Calculated properties

Compound; Space group; System; Functional; Volume [Å³/atom]; experiment
HfZr3C2; R-3m; -; r2SCAN; 17.1; -
Ni2TaTe3; P21/m; -; r²SCAN+rVV10; 22.8; -
TaCuO3; C2/m; -; r2SCAN; 13.7; -
cubic ZrOS; -; -; r2SCAN; 15.6; volume = 15.40 Å³/atom (diffraction)
La2CaH8; Immm; -; r2SCAN; 11.6; -
In3BiTe2; I4/mmm; -; r²SCAN+rVV10; 29.8; -
RhLaGe2; Cmcm; -; r²SCAN+rVV10; 20.5; -
FeBaO3; Pm-3m; -; PBEsol; 11.7; FeBaO3 (R3m): volume = 13.08 Å³/atom (293 K, diffraction)
CoAc3O6; Cmc21; -; r2SCAN; 17.4; -
Pt2MnTi; P4/mmm; -; r2SCAN; 14.8; -
half-Heusler BiNiY; -; -; PBEsol; 21.7; -
KCs2SbBr6; Fm-3m; -; r2SCAN; 41.0; -
Nb3Al2; P4/mbm; -; r2SCAN; 17.1; -
Sn2La5Sb2; Cmce; -; r²SCAN+rVV10; 33.1; -
Cd3AsI3; Pnma; -; r²SCAN+rVV10; 33.6; -
FeSb2; Pnnm; non-spin-polarized; r2SCAN; 19.8; FeSb2 (Pnnm): volume = 20.94 Å³/atom (diffraction)
Mg3Pd; P63/mmc; -; r2SCAN; 19.4; Mg3Pd (P63cm): volume = 19.39 Å³/atom (293 K, diffraction)
MnZn3Se4; P-43m; -; r2SCAN; 23.4; -
In2Ni2Th; C2/m; -; r2SCAN; 19.8; -
CdCsAs; P4/nmm; -; r²SCAN+rVV10; 30.8; -
Nb5TaC6; C2/m; -; r2SCAN; 11.2; -
CaSrSi; Pnma; -; r2SCAN; 30.3; volume = 30.63 Å³/atom (diffraction)
Ca3N2; P-3m1; -; r2SCAN; 17.1; -
Cr2AlBa2F11; P32; -; r²SCAN+U; 14.0; -
NaAgAl2Se4; I-4; -; r2SCAN; 25.5; -
CoO2H2; C2/m; -; r²SCAN+U+rVV10; 7.9; -
Al3IrSc4; Pmmm; -; r2SCAN; 18.4; -
Ga3Fe3Ge2; P-1; -; r2SCAN; 14.1; -
Hg3Te2S; P3m1; -; r²SCAN+rVV10; 31.6; -
Hf2Na5F13; C2/m; -; r2SCAN; 13.1; volume = 13.40 Å³/atom (293 K, diffraction)
AlFeSr2O6; Fm-3m; -; r²SCANh; 10.6; -
TmMgZn; P-62m; -; r²SCAN+rVV10; 21.4; -